{"formula": "AlBaGeH", "sg": "P3m1", "xc": "PET-OMAD-S (machine-learned potential)", "Voigt–Reuss–Hill shear modulus [GPa]": 35.46, "Hill-averaged Young's modulus [GPa]": 84.98, "elastic modulus C11 [GPa]": 114.7, "elastic modulus C12 [GPa]": 31.29, "elastic modulus C13 [GPa]": 23.64, "elastic modulus C33 [GPa]": 59.28}
{"formula": "delta-TiH2", "sg": "Fm-3m", "xc": "revPBE", "volume per atom [Å³ per atom]": 7.3, "measured": "volume 7.42 Å³/atom (diffraction)"}
{"formula": "Sr2NH", "sg": "R-3m", "case": "+1.2% uniaxial strain along [11-20]", "xc": "vdW-DF-cx", "elastic strain energy [meV atom⁻¹]": 0.865, "σ (uniaxial, tension positive) [GPa]": 1.177}
{"formula": "beta-Sn", "sg": "I41/amd", "case": "+1.5% biaxial strain in the (001) plane", "xc": "r2SCAN", "DOS near E_F (about ±0.2 eV) [states/eV per atom]": 0.457, "mean magnitude of the group velocity on the Fermi surface [10⁵ m/s]": 13.22, "directionally averaged bare plasma frequency [eV]": 9.001, "intraband plasma energy for polarisation parallel to the basal plane [eV]": 9.280, "Drude plasma energy ħω_p along the c axis [eV]": 8.416, "ρ_0λ averaged over transport directions [10⁻¹⁶ Ω m²]": 8.755}
{"formula": "face-centered cubic Al", "case": "+0.5% uniaxial deformation along [110]", "xc": "PBEsol", "electron-phonon coupling strength λ": 0.412, "mean free path of electrons at 300 K [nm]": 22.76, "measured": "unstrained Al (Fm-3m): electron–phonon coupling constant 0.38 (by McMillan's formula)"}
{"formula": "T2-Al₂MgC₂", "case": "-1.6% equibiaxial strain in (112̄0)", "xc": "PBEsol", "K_0 [GPa]": 152}
{"formula": "TaNbC2", "sg": "P4/mmm", "xc": "PBEsol", "remark": "doubtful", "DOS near E_F (about ±0.4 eV) [states/eV per atom]": 0.330}
{"formula": "half-Heusler AlLiSi", "xc": "LDA", "remark": "doubtful: so small a gap may close between the k-points", "computed energy band gap [eV]": 0.03}
{"formula": "zinc-blende BP", "sg": "F-43m", "case": "+1.2% biaxial strain in the (001) plane", "xc": "PBEsol", "lowest zone-center optical phonon frequency (negative if imaginary) [cm-1]": 796.5, "average lattice thermal conductivity at 300 K [W m-1 K-1]": 453.3, "300 K lattice thermal conductivity (LTC) transverse to the c axis [W m-1 K-1]": 453.9, "lattice thermal conductivity in the c direction at 300 K [W m-1 K-1]": 451.9, "average lattice thermal conductivity of the isotopically pure crystal at 300 K [W m-1 K-1]": 503.0, "measured": "unstrained BP (cubic, F-43m): thermal conductivity 500 W/(m K) (298 K); unstrained BP (zincblende, F-43m): thermal conductivity 4.6 W/(cm K)"}
{"formula": "ZnTl₂Y₃", "sg": "P3̄m1", "xc": "PET-OMAD-S (machine-learned potential)", "aggregate shear-wave velocity V_S [km s⁻¹]": 1.675, "Debye temperature derived from elastic moduli [K]": 192.1}
{"formula": "ordered Mg₃Sb₁.₅As₀.₅", "sg": "Cm", "xc": "PET-OMAD-S (machine-learned potential)", "volume per atom [Å³ per atom]": 24.5}
{"formula": "Al2AsSb", "sg": "P-4m2", "case": "+2% biaxial strain in the (001) plane", "xc": "PBE", "elastic strain energy [meV atom⁻¹]": 5.965, "avg. in-plane stress (+ = tension) [GPa]": 1.716}